DFT results

ZnAl2O4 spinel (space group Fd-3m) | DFT (PBEsol) | cell volume per atom: 9 Å³ per atom [measured: volume = 9.44 Å³/atom (diffraction)]
magnesium boron nitride (space group P4/mmm), P = 16 GPa | hybrid DFT (HSE06) | cell volume per atom: 10 Å³ per atom [measured: Mg3BN3 (P63/mmc) at ambient pressure: volume = 12.46 Å³/atom (diffraction)]
CaMgAsO4F (space group C2/c), at 4 GPa | r2SCAN+D3(BJ)-ATM | cell volume per atom: 12 Å³ per atom [measured: CaMgAsO4F (C2/c) at ambient pressure: volume = 12.11 Å³/atom (diffraction)]
Na2Li2Zn2SeS3 (space group Cm) | DFT (r2SCAN) | cell volume per atom: 19 Å³ per atom
ordered Ta₀.₅Nb₀.₅Pt₂Al₃ (space group I4/mmm) | PET-OMat-S (machine-learned potential) | cell volume per atom: 16 Å³ per atom
Ba5In (space group P4/mmm), +2.4% biaxial strain in the (100) plane | DFT (PBEsol) | cell volume per atom: 53 Å³ per atom
SrPb₂SiCl₂ (space group Immm) | rVV10 | cell volume per atom: 31 Å³ per atom
zinc-blende ZnS (space group F4̄3m) | DFT (r2SCAN) | cell volume per atom: 20 Å³ per atom [measured: volume = 20.51 Å³/atom (diffraction)]
Nowotny–Juza lithium zinc nitride | PET-OMAD-S (machine-learned potential) | cell volume per atom: 10 Å³ per atom [measured: volume = 9.67 Å³/atom (diffraction)]
V₂Sn (space group I4/mmm) | DFT-LDA | cell volume per atom: 15 Å³ per atom
AsNO (space group I2₁2₁2₁) | DFT-LDA | cell volume per atom: 15 Å³ per atom
wurtzite magnesium telluride, (0001)-plane biaxial strain: -1.5% | PBEsol+D3(BJ) | cell volume per atom: 32 Å³ per atom [measured: unstrained MgTe (P63mc): volume = 33.00 Å³/atom (diffraction)]
Ga₄C₃ (space group R3̄m) | hybrid DFT (HSE06) | cell volume per atom: 12 Å³ per atom
ordered Hf₀.₅Ti₀.₅SSe (space group C2/m) | rVV10 | cell volume per atom: 23 Å³ per atom
Ca₂Sc₂O₅ (space group P4/mmm) | BLYP | cell volume per atom: 14 Å³ per atom
Ti₄HfC₄ (space group I4/m) | GFN1-xTB (tight binding) | cell volume per atom: 11 Å³ per atom
ordered In₀.₅Ga₀.₅BP₂ (space group Amm2) | HISS | cell volume per atom: 17 Å³ per atom
In₃Ga₂AlN₆ (space group P3m1) | DFT (PBEsol) | cell volume per atom: 13 Å³ per atom
chalcopyrite copper aluminum ditelluride, (001)-plane biaxial strain: -0.8% | DFT (PBEsol) | cell volume per atom: 27 Å³ per atom
In₂AlN₃ (space group P3m1), uniaxially strained by -0.5% along [0001] | DFT (r2SCAN) | cell volume per atom: 14 Å³ per atom
Ge3SnTe4 (space group I-42m) | DFT (PBEsol) | cell volume per atom: 29 Å³ per atom
ordered Ta₀.₇₅Nb₀.₂₅CoGe (space group P4̄3m), uniaxially strained by +1% along [110] | SG4 | cell volume per atom: 15 Å³ per atom
hafnium oxysulfide (space group P4/nmm) | ωB97X | cell volume per atom: 13 Å³ per atom
ordered CdGe₀.₅Si₀.₅As₂ (space group I4̄), P = 3 GPa | SG4 | cell volume per atom: 23 Å³ per atom
Gd₂La₂ON₃ (space group Pm) | SevenNet-l3i5 (machine-learned potential) | cell volume per atom: 17 Å³ per atom
Hf3Cu2 (space group I4/mmm), at 4 GPa | DFT (r2SCAN) | cell volume per atom: 17 Å³ per atom
MgCa₃O₄ (space group Pmmm) | DFT (r2SCAN) | cell volume per atom: 13 Å³ per atom
K₆Hg₃O (space group C2/m), P = 2 GPa | DFT (PBEsol) | cell volume per atom: 31 Å³ per atom
Pb₃S₂Te (space group P3̄m1) | DFT (r2SCAN) | cell volume per atom: 29 Å³ per atom
FrBiBr6 (space group R-3), +1.5% biaxial strain in the (11-20) plane | PBE0-1/3+SOC | cell volume per atom: 41 Å³ per atom
Sr₃Ti₂SnO₉ (space group P3̄m1), uniaxially strained by -2.4% along [112̄0] | rigid-ion Morse (force field) | cell volume per atom: 12 Å³ per atom
HfZr₂Pd (space group P4/mmm) | HISS | cell volume per atom: 21 Å³ per atom